DFT results

We ran HSE on rhombohedral Nb<sub>7</sub>Ni (space group R-3m) (under uniaxial strain of +1% in the [11-20] direction) and found that its calculated band gap is 0.00 eV. When InPtAu6 (space group I4/mmm) is calculated with MS0, the calculated band gap is 0.00 eV. Experiment gives unstrained InNi3 (P63/mmc) a band gap of 0 eV (a metal, no gap). We ran HISS on cubic InNi<sub>3</sub> (space group Pm-3m) (shear strain of +1.8% between the [110] and [001] directions) and found that its calculated band gap is 0.00 eV. We ran PBE0 on Au2CdGeS4 (space group Pmn21) and found that its calculated band gap is 2.71 eV. We ran HSEsol+SOC on tetragonal CuMgRhZr (space group P-42m) and found that its calculated band gap is 0.00 eV. We ran HSE on hexagonal Ag<sub>5</sub>Si (space group P-62m) and found that its calculated band gap is 0.00 eV. We ran MS0 on Ni3Cu2Ga (space group Cmmm) (+1% uniaxial strain along [001]) and found that its calculated band gap is 0.00 eV. When orthorhombic AgAlCuPt (space group Pmmm) ((001) biaxial strain, ε<sub>∥</sub> = +1.6%, ε<sub>⊥</sub> = 0) is calculated with r²SCAN, the calculated band gap is 0.00 eV. We ran GGA-PBEsol on rhombohedral Cr<sub>2</sub>Ta<sub>5</sub> (space group R-3m) ((0001) biaxial strain, ε = +1.5%) and found that its calculated band gap is 0.00 eV. We ran rev-vdW-DF2 on orthorhombic Cl<sub>6</sub>NPS<sub>2</sub> (space group Immm) and found that its calculated band gap is 1.18 eV. When LaYMn2CSi2 (space group Cm) is calculated with HSE, the calculated band gap is 0.00 eV. We ran r²SCAN+rVV10 on trigonal MoN<sub>2</sub>Ru<sub>3</sub> (space group P3m1) (fixed Ta<sub>3</sub>MoN<sub>2</sub> cell) and found that its calculated band gap is 0.00 eV.